Q: What does r2SCAN give for hexagonal Th2PtAu3 (No. 187)?
A: The atomic volume is 23 Å³/atom.

Task: estimate the RPBE result for B2 NiSi (Pm-3m).
Answer: DOS near EF (about ±0.2 eV) 0.315 states/eV per atom and mean Fermi velocity ⟨vF⟩ 6.853 10⁵ m/s

Task: estimate the PBE+D3(BJ) result for rhombohedral MnBi2Se2Te2 (No. 160) (under biaxial strain of -1% in the (0001) plane).
Answer: strain component in the direction normal to (0001) 1.079 %

Task: estimate the revPBE result for 2H-WSe2.
Answer: calculated Eg^dir 1.595 eV
Measurements on it find a smallest direct gap of 1.78 eV (2H, single crystal, 117 K, A exciton series limit, n = 2 to 5, thickness above 200 nm, exciton absorption series).

Task: estimate the PBE result for monoclinic Ga2AlSb3 (No. 8).
Answer: atomic volume 30 Å³/atom

Task: estimate the PBE result for In2GaP3 (Imm2).
Answer: mh* (harmonic average over directions) 0.162 m0

Task: estimate the revPBE result for Hf2PtZn (P4mm) (on the lattice of Ti2PtZn).
Answer: DOS near EF (about ±0.2 eV) 0.517 states/eV per atom and mean Fermi velocity ⟨vF⟩ 4.531 10⁵ m/s

Q: What does PET-MAD-S 1.6 (machine-learned potential) give for YIn2N3 (P-3m1)?
A: The atomic volume is 13 Å³/atom.

Task: estimate the HSE06@PBE result for monoclinic ordered Sn1.5Ge0.5SiN4 (No. 6) (uniaxial [010] strain of -0.75%).
Answer: calculated band gap 2.3 eV

Task: estimate the PBEsol result for Ta2VC3 (P-6).
Answer: DOS near EF (about ±0.2 eV) 0.489 states/eV per atom

Task: estimate the PBEsol result for orthorhombic FeCoPtNi (No. 47) (under +5.4% shear between [001] and [010]).
Answer: magnetic moment 1.4 μB per atom
When unstrained Fe0.25Co0.25Ni0.25Pt0.25 (alloy, Fm-3m) is measured, the saturation moment per atom is 1.456 μB (50 K, isothermal magnetization curve).

Task: estimate the PBEsol result for GeSi3 (C2/m) (at 1 GPa) (remark: without LO-TO splitting).
Answer: ω_max(Γ) 506 cm-1
In experiments on Si0.75Ge0.25 (diamond-type random alloy, Fd-3m), the highest zone-centre phonon is 502 cm⁻¹ (film, 300 K, Raman scattering).

Q: What does PBEsol give for zinc-blende CdS (F-43m) (at 2 GPa) (remark: without LO-TO splitting)?
A: The ω_max(Γ) is 246 cm-1.
Experiment gives CdS (F-43m) a highest zone-centre phonon of 246 cm⁻¹ (film, 4.1 nm, 100 K, in situ resonant Raman).

Task: estimate the PBEsol result for orthorhombic Ag2MgGeS4 (No. 40).
Answer: mh* (harmonic average over directions) 0.361 m0 and relative energy vs. I-4 ordering 12.34 meV/atom

Task: estimate the GFN1-xTB (tight binding) result for Zr2SnPtS8 (C2/m).
Answer: energy difference ΔE with respect to the C2/m arrangement having 67% dissimilar-atom pairs 0.032 meV/atom

Task: estimate the MACE-MPA-0+D3(BJ) (machine-learned potential) result for hexagonal ordered Ba0.5Sr0.5PtO3 (No. 187).
Answer: E_f -1.6 eV/atom

Q: What does MS2 give for RuCo2NiSi8 (C2/m) (at 12 GPa)?
A: The atomic volume is 12 Å³/atom.

Q: What does PBE+D3(BJ) give for monoclinic HfSnSe4 (No. 12) (under biaxial strain of +3.6% in the (100) plane)?
A: The unit-cell parameter a is 13.79 Å, the b-axis length is 3.906 Å, the c is 13.63 Å, the theoretical density is 6.467 g/cm³, the average nearest-neighbor distance is 2.699 Å and the shortest Sn–neighbor distance in the first coordination shell is 2.732 Å.

Task: estimate the PBE result for hexagonal AlMoCo6 (No. 187) (under biaxial strain of +1.6% in the (11-20) plane).
Answer: DOS near EF (about ±0.2 eV) 1.143 states/eV per atom, spin polarisation near the Fermi level -63.70 %, maximum atom-resolved spin moment 1.087 μB, energy relative to the unstrained structure 6.327 meV/atom and average in-plane normal stress (+ tensile, − compressive) 5.670 GPa

Q: What does PBE give for orthorhombic Ta2O5 (No. 25)?
A: The effective mass of electrons is 0.57 m0.

Q: What does RPBE give for hexagonal Co3N (No. 182)?
A: The magnetic moment is 0.7 μB per atom.

Q: What does PET-OMat-S (machine-learned potential) give for monoclinic ordered Sn0.25Si0.75O2 (No. 12) (under biaxial strain of -1% in the (010) plane)?
A: The atomic volume is 9 Å³/atom.

Q: What does PBEsol give for monoclinic ordered Li2Si0.5Ge0.5O3 (No. 8) (uniaxial [001] strain of +1.2%)?
A: The unit-cell parameter a is 5.407 Å, the b-axis length is 9.477 Å, the c is 4.816 Å, the theoretical density is 3.021 g/cm³, the average nearest-neighbor distance is 1.757 Å and the shortest Si–neighbor distance in the first coordination shell is 1.609 Å.

Q: What does revPBE give for SnSi3C4 (Amm2)?
A: The atomic volume is 12 Å³/atom.

Task: estimate the vdW-DF-C09 result for cubic Au3Cd (No. 221) (12 GPa) (remark: doubtful).
Answer: mean Fermi velocity ⟨vF⟩ 11.58 10⁵ m/s

Task: estimate the HSE06@PBE result for rhombohedral Hf3Si3N8 (No. 146) (uniaxial [0001] strain of +1.5%).
Answer: calculated Eg^dir 4.014 eV

Task: estimate the GFN1-xTB (tight binding) result for rhombohedral ordered AlP0.2As0.6Sb0.2 (No. 160).
Answer: atomic volume 22 Å³/atom

Task: estimate the PBEsol result for MgS (P63mc).
Answer: atomic volume 23 Å³/atom
Experiment gives MgS (Fm-3m) a volume of 17.61 Å³/atom (diffraction).

Q: What does RPBE give for monoclinic GePb3C3Sn (No. 6) (under biaxial strain of +1% in the (100) plane)?
A: The DOS near EF (about ±0.2 eV) is 0.171 states/eV per atom.

Q: What does PBEsol give for tetragonal Ca2TiSnO6 (No. 99) (remark: without LO-TO splitting)?
A: The ω_max(Γ) is 798 cm-1.

Q: What does MACE-MPA-0 (machine-learned potential) give for rhombohedral La5AlO9 (No. 146)?
A: The single-crystal elastic constant C44 is 30.54 GPa, the VRH Poisson's ratio is 0.419, the speed of sound (longitudinal, polycrystalline) is 4.605 km s⁻¹, the polycrystalline transverse sound velocity is 1.722 km s⁻¹ and the θD^el is 230.7 K.

Q: What does PBE give for tetragonal CsY2CAs (No. 99)?
A: The effective mass of electrons is 0.68 m0.